Al1 B2 N2 P1 in P3m1 was studied in r2SCAN+D4, where its average volume per atom equals 9 Å^3/atom.
dwornikite (H$_{2}$NiSO$_{5}$) (+2% uniaxial strain along [001]) was studied in LDA, where its largest local magnetic moment (spin contribution) equals 1.599 μB.
Within MS2, ordered Mo$_{0.5}$W$_{0.5}$Te$_{2}$ in P$\bar{6}$m2 (remark: doubtful) is found to have a hole effective mass m$_{h}$* harmonically averaged over directions of 0.525 m_0.
paramelaconite (Cu$_{4}$O$_{3}$) (-3% biaxial strain in the (001) plane) was studied in GGA-PBE, where its average volume per atom equals 12 Å^3/atom. Experiment gives unstrained Cu4O3 (I41/amd) a volume of 12.09 Å³/atom (diffraction).
Ag1 Co1 Ni1 Ti1 in P4mm was studied in LDA, where its calculated E$_{gap}$ equals 0.0 eV.
ordered Hf$_{0.5}$Zr$_{0.5}$N in Fdd2 was studied in LAK (remark: doubtful: it includes the strain energy of another functional's geometry), where its energy per atom referenced to the P$\bar{6}$m2 atomic arrangement equals 1.530 meV atom⁻¹.
Within GGA-PBEsol, ordered Ge$_{0.5}$Si$_{2.5}$N$_{4}$ in Pm (-2% biaxial strain in the (001) plane) is found to have a maximum first-shell Ge–neighbour separation r$_{max}$ of 1.822 Å and a (001) out-of-plane strain of 1.488 %.
Within PBEsol+U, K1 La1 O6 Ti2 in Amm2 (+2% biaxial strain in the (001) plane) is found to have a calculated E$_{gap}$ of 2.1 eV.
Al1 Cu1 Ga1 in R$\bar{3}$m was studied in RPBE, where its DOS near E$_{F}$ (about ±0.2 eV) equals 0.287 states/eV per atom.
Al1 C2 Ta3 in P6$_{3}$/mmc was studied in LAK, where its DOS near E$_{F}$ (about ±0.4 eV) equals 0.154 states/eV per atom.
Within GGA-PBEsol, C1 Hf1 N1 Ta1 in P3m1 (P3m1 order with 62% unlike pairs) is found to have a theoretical density of 13.88 g/cm^3, an average nearest-neighbour interatomic distance of 2.235 Å, an a-axis lattice constant of 6.095 Å and a cell parameter along the c axis of 5.735 Å.
Br3 Cs2 I3 Sn2 in Pmmm was studied in GGA-PBE, where its maximum first-shell Cs–neighbour separation r$_{max}$ equals 4.509 Å.
Mg1 S1 Se1 Zn1 in R3m was studied in GGA-PBEsol, where its ΔH$_{f}$ equals -0.9 eV atom⁻¹.
Na1 O2 Rh1 in R$\bar{3}$m was studied in RPBE, where its average Fermi velocity equals 1.505 10⁵ m/s.
A 2D sheet of Se2 Ta1 (-2% biaxial strain in its plane) was studied in PET-OMat-S (machine-learned potential) (remark: without LO-TO splitting), where its highest optical phonon frequency at Γ equals 262 cm⁻¹.
PtNiAl3 in P3m1 (+1% biaxial strain in the (0001) plane) was studied in GGA-PBE, where its a-axis lattice constant equals 4.192 Å, its cell parameter along the c axis equals 5.051 Å, its theoretical density equals 7.230 g/cm^3, its average nearest-neighbour interatomic distance equals 2.488 Å, its smallest first-neighbour distance of platinum equals 2.505 Å and its maximum first-shell Pt–neighbour separation r$_{max}$ equals 2.875 Å.